At the DFT-HSE06 level, ordered AgSn₀.₅Ge₀.₅Br₃ (space group R3) (-4.5% [0001] uniaxial strain) shows a calculated E_g (direct) of 3.706 eV, a ΔE vs. the undeformed cell of 2.070 meV/atom and a uniaxial stress σ (positive in tension) of -0.441 GPa.
At the DFT (LDA) level, Zn5Se3STe (space group Cm) (+1% biaxial strain in the (001) plane) shows an atomic volume of 22.4 A^3/atom.
At the DFT-r2SCAN level, V₅Al (space group Cmmm) (remark: without LO-TO splitting) shows a highest Γ-point phonon frequency of 394 1/cm.
According to DFT-PBEsol, MgZnSn (space group P6₃mc) has an a-axis lattice constant of 4.476 Å, a c lattice constant of 7.213 Å, a density of 5.529 g cm⁻³ and an average nearest-neighbor distance of 2.750 Å.
Experimentally, unstrained BaSe3 (P-421m) has a smallest direct gap of 1.7 eV (powder, optical absorption edge). At the DFT-r2SCAN level, BaSe₃ (space group P4̄2₁m) (+1.2% [100] uniaxial strain) shows a calculated E_g (direct) of 1.344 eV.
At the PBEsol+DMFT level, Nb₂Pb (space group I4/mmm) shows a largest screened d-shell local moment in the paramagnetic phase of 0.091 μ_B, a highest instantaneous on-site magnetic moment of the d electrons of 1.753 μ_B and a quasiparticle mass enhancement of 1.122.
As measured, HfNCl (R-3m) has a smallest direct gap of 4.0 eV (powder, optical spectroscopy). According to LDA (VWN), HfNCl (space group R3̄m) has a calculated E_g (direct) of 2.394 eV.
According to DFT-HSE06, SrFI (space group P4/nmm) (remark: doubtful: it includes the strain energy of another functional's geometry) has a formation energy of -3.06 eV atom⁻¹.
According to DFT-r2SCAN, HfCoCuSi₂ (space group I4̄m2) has a frequency of the lowest Γ-point optical mode (negative values denote imaginary frequencies) of 122.8 1/cm.
At the PET-OMAD-S (machine-learned potential) level, AgGa₃P₂Se₂ (space group P4̄m2) (remark: without LO-TO splitting) shows a highest Γ-point phonon frequency of 356 1/cm.
At the DFT-PBEsol level, NbTiWSi₆ (space group P2) shows a θ_D from elastic constants of 657.0 K.
According to DFT-PBEsol, ordered Cd₀.₅Zn₀.₅S₀.₇₅Te₀.₂₅ (space group R3m) (remark: without LO-TO splitting) has a highest Γ-point phonon frequency of 325 1/cm.
According to DFT-PBEsol, Rb₃VSe₄ (space group I4̄3m) has an atomic volume of 33.6 A^3/atom.
According to rVV10, In₃Ga₃SeS₂Te₃ (space group P1) has a G_H of 13.30 GPa, an E_VRH of 33.58 GPa, an ω_max(Γ) of the simulation cell of 272.6 1/cm, an alloy formation enthalpy from the Cm parent compounds InGaSeTe and InGaSTe of -0.091 meV/atom and a Poisson's ratio (Voigt–Reuss–Hill average) of 0.262.
At the DFT-HSE06 level, GaSb₃N₃As (space group P3m1) (remark: doubtful: the cell is unstable against strain in DFT) shows a C11 of 43.57 GPa, a C12 of 10.71 GPa, a C13 of 8.39 GPa, a C33 of 10.77 GPa and a C44 of -4.34 GPa.
According to DFT (LDA), TiNbSnC (space group P63mc) has an atomic volume of 14.8 A^3/atom.
According to DFT-PBEsol, ordered In₀.₅Ga₀.₂₅Al₀.₂₅As₀.₇₅P₀.₂₅ (space group Cm) (biaxial ε_∥ = -2%, (001) plane) has a frequency of the lowest Γ-point optical mode (negative values denote imaginary frequencies) of 44.08 1/cm.
At the r2SCAN+D3(BJ) level, InHSe (space group P1̄) shows a formation energy of -0.43 eV atom⁻¹.
At the SevenNet-l3i5 (machine-learned potential) level, ordered Mg₀.₂Zn₀.₈Se₀.₄Te₀.₆ (space group R3m) (+1% [11̄00] uniaxial strain) shows a ΔE vs. the undeformed cell of 0.449 meV/atom and a uniaxial stress σ (positive in tension) of 0.516 GPa.
According to DFT-PBEsol, MnAu₂Ga (space group Fm3̄m) (+1.2% [110] uniaxial strain) has a net magnetization of 0.97 μB/atom.
According to BLYP, BaAuSi (space group P63/mmc) has an atomic volume of 29.6 A^3/atom.
According to MACE-MPA-0 (machine-learned potential), NaBZrO₄ (space group I4̄) has a C44 of 11.69 GPa, a Poisson's ratio (Voigt–Reuss–Hill average) of 0.301, an isotropic aggregate V_P of 4.928 km s⁻¹, a S-wave velocity of the polycrystalline material of 2.629 km s⁻¹ and a θ_D from elastic constants of 359.9 K.
At the r2SCAN+D3(BJ) level, TiPt₂S₂Se₄ (space group P3m1) (under 4 GPa pressure) shows a ΔV/V_0 of -9.004 %.
According to rMS-RPBEl, L12 TiRh₃ (-1.5% [001] uniaxial strain) has a near-Fermi-level density of states (DOS, window half-width ≈ 0.2 eV) of 0.845 states/eV per atom, a ⟨v_F⟩ of 4.206 10⁵ m/s, a ΔE vs. the undeformed cell of 2.607 meV/atom and a uniaxial stress σ (positive in tension) of -3.716 GPa.
According to DFT-r2SCAN, Y₂S₂Te (space group P3̄m1) has a density of 4.607 g cm⁻³, an average nearest-neighbor distance of 2.813 Å, an a-axis lattice constant of 4.479 Å, a c lattice constant of 7.668 Å and a mean distance between the yttrium site and the 4 closest atoms of 2.719 Å.
According to optB88-vdW, Hf₂TaSe₃Te₃ (space group P3m1) (biaxial ε_∥ = -1.5%, (0001) plane) has a near-Fermi-level density of states (DOS, window half-width ≈ 0.2 eV) of 0.422 states/eV per atom, a ΔE vs. the undeformed cell of 4.661 meV/atom and an average of the two in-plane principal stresses (tension taken as positive) of -1.895 GPa.
At the DFT-r2SCAN level, Sc₂Hf₂BiSb (space group I4mm) shows a calculated E_gap of 0.00 eV.
At the DFT-r2SCAN level, Sb₃GaAlN₅ (space group R3m) shows an atomic volume of 15.0 A^3/atom.
According to DFT-r2SCAN, LiBaInSb2 (space group I-4m2) has an electron effective mass m* of 0.23 m_0.
According to PET-MAD-S 1.6 (machine-learned potential), Ra₂AsI (space group R3̄m) has a G_H of 8.12 GPa, an E_VRH of 21.43 GPa, a C11 of 36.73 GPa, a C12 of 10.89 GPa, a C13 of 15.24 GPa and a C33 of 24.51 GPa.
At the PET-OMat-S (machine-learned potential) level, Hf2TiRh (space group P4/mmm) shows a C44 of 66.19 GPa, a Poisson's ratio (Voigt–Reuss–Hill average) of 0.341, an isotropic aggregate V_P of 4.127 km s⁻¹, a S-wave velocity of the polycrystalline material of 2.030 km s⁻¹ and a θ_D from elastic constants of 256.7 K.
According to DFT-r2SCAN, AgSi (space group Immm) has a frequency of the lowest Γ-point optical mode (negative values denote imaginary frequencies) of 30.44 1/cm.